DFT results

Task: estimate the SevenNet-l3i5+D3(BJ) (machine-learned potential) result for GdScF6 [P-3m1].
Answer: volume 13.9 Å³/atom

Q: What does GGA-PBEsol give for WFeCo3Cu3 [P-4m2]?
A: The volume is 11.3 Å³/atom.

Q: What does MEAM (force field) give for Fe2CoNi [P4/mmm] (-0.75% biaxial strain in the (001) plane)?
A: The volume is 11.5 Å³/atom.

Task: estimate the GGA-PBEsol result for PtGe [P-3m1].
Answer: volume 19.6 Å³/atom
In the lab, PtGe (Pnma) shows a volume of 16.08 Å³/atom (diffraction).

Task: estimate the GGA-PBEsol result for Cu3Co7 [Amm2] (-2% uniaxial strain along [010]).
Answer: volume 10.6 Å³/atom

Task: estimate the vdW-DF-C09 result for TiZrSrBaO6 [Pmm2] (+1.5% uniaxial strain along [001]).
Answer: volume 13.5 Å³/atom

Task: estimate the GGA-PBE result for SnHfTe2Se2 [C2] (+1.5% uniaxial strain along [100]).
Answer: volume 38.7 Å³/atom

Q: What does vdW-DF-cx give for Sn8CuAu [C222] (-0.8% uniaxial strain along [010])?
A: The volume is 25.0 Å³/atom.

Q: What does MACE-MPA-0 (machine-learned potential) give for rhombohedral perovskite GaLaO3 (+1.5% biaxial strain in the (0001) plane)?
A: The volume is 12.4 Å³/atom.
In the lab, unstrained GaLaO3 (R-3c) shows a volume of 11.91 Å³/atom (diffraction).

Task: estimate the DFT-LDA result for CoGe2 [Cmce] (at 4 GPa).
Answer: volume 13.3 Å³/atom

Task: estimate the DFT-LDA result for ordered inverse spinel TiMg2O4 (-4.5% biaxial strain in the (001) plane).
Answer: volume 10.0 Å³/atom

Task: estimate the MEAM (force field) result for NiPt7 [P2/m].
Answer: volume 14.6 Å³/atom

Q: What does GGA-PBEsol give for NiFe [P2/m]?
A: The volume is 10.8 Å³/atom.
Measurements on NiFe (P4/mmm) find a volume of 11.49 Å³/atom (diffraction).

Q: What does PET-OMAD-S (machine-learned potential) give for P2Se5 [Fdd2] (+1.2% biaxial strain in the (100) plane)?
A: The volume is 28.4 Å³/atom.
Measurements on unstrained P2Se5 (P21/c) find a volume of 26.97 Å³/atom (295 K, diffraction).

Q: What does SevenNet-l3i5 (machine-learned potential) give for NbLi5O5 [C2/m]?
A: The volume is 10.1 Å³/atom.

Task: estimate the GGA-PBEsol result for PbAu2 [Fd-3m] (+2.4% biaxial strain in the (110) plane).
Answer: volume 21.4 Å³/atom
Experimentally, unstrained PbAu2 (Fd-3m) has a volume of 20.75 Å³/atom (diffraction).

Task: estimate the Stillinger-Weber (force field) result for ordered CdS0.375Te0.625 [P3m1] (+2% uniaxial strain along [0001]).
Answer: volume 30.6 Å³/atom

Task: estimate the GGA-PBE result for NiDy2As2 [P6_3/mmc].
Answer: volume 20.7 Å³/atom

Q: What does GGA-PBEsol give for InScY2N4 [R3m] (-1.2% biaxial strain in the (11-20) plane)?
A: The volume is 12.9 Å³/atom.

Q: What does GGA-PBE give for In2Ni3S2 shandite?
A: The volume is 16.6 Å³/atom.

Q: What does SevenNet-l3i5 (machine-learned potential) give for TiZrHf2N4 [Cmmm] (at 2 GPa)?
A: The volume is 11.3 Å³/atom.

Task: estimate the GGA-PBEsol result for Sn4InPdY2 [P4/mmm] (-3% uniaxial strain along [110]).
Answer: volume 22.7 Å³/atom

Q: What does PET-OMat-S+D3(BJ) (machine-learned potential) give for Zr2Br5Cl3 [P1]?
A: The volume is 30.9 Å³/atom.

Task: estimate the r²SCAN result for CaF2 [Fm-3m].
Answer: volume 13.4 Å³/atom
In experiments on it, the volume is 13.58 Å³/atom (diffraction).

Q: What does GGA-PBEsol give for FeLi2O2 [P-3m1]?
A: The volume is 8.5 Å³/atom.

Task: estimate the PET-OMAD-S (machine-learned potential) result for NbZr3N4 [Cmmm].
Answer: volume 11.4 Å³/atom

Task: estimate the GGA-PBE result for ordered GaP0.75As0.25 [Cm] (-3% uniaxial strain along [010]).
Answer: volume 21.1 Å³/atom

Task: estimate the MACE-MPA-0 (machine-learned potential) result for Al2RhIr [P4/mmm].
Answer: volume 13.6 Å³/atom

Q: What does vdW-DF2 give for Zr2CN [R-3m]?
A: The volume is 13.4 Å³/atom.

Q: What does GFN1-xTB (tight binding) give for Ga2InN3 [I-4m2] (+2% biaxial strain in the (001) plane)?
A: The volume is 14.4 Å³/atom.

Task: estimate the GGA-PBEsol result for CuPt-ordered GaAs0.5Sb0.5 (-1.5% uniaxial strain along [0001]).
Answer: volume 25.4 Å³/atom

Task: estimate the GGA-PBE result for orthorhombic tridymite (SiO2) [C222_1].
Answer: volume 15.7 Å³/atom
Experiment gives it a volume of 15.08 Å³/atom (diffraction).